Calculated properties

Th3P4-type La₃S₄ by DFT-LDA => atomic volume 22.3 Å3/atom [observed: volume = 23.52 Å³/atom (diffraction)]
xenotime YPO₄, structure from r2SCAN relaxation by DD-RSH-CAM with spin-orbit coupling => computed minimum direct band gap 10.07 eV [observed: optical gap = 8.55 eV (powder, 7 K, exciton peak in VUV luminescence excitation spectrum)]
hexagonal perovskite Ba₅Ta₄O₁₅ by rev-vdW-DF2 => atomic volume 14.4 Å3/atom [observed: volume = 14.29 Å³/atom (298 K, diffraction)]
CsBi4Te6 (C2/m) by PBE0 => cell parameter a 52.354 Å, cell length b 4.404 Å, cell parameter along the c axis 14.734 Å, β 100.09 deg [observed: a = 51.92, b = 4.402, c = 14.512 Å (single crystal, 293 K, single-crystal X-ray diffraction, on the paper's own axes)]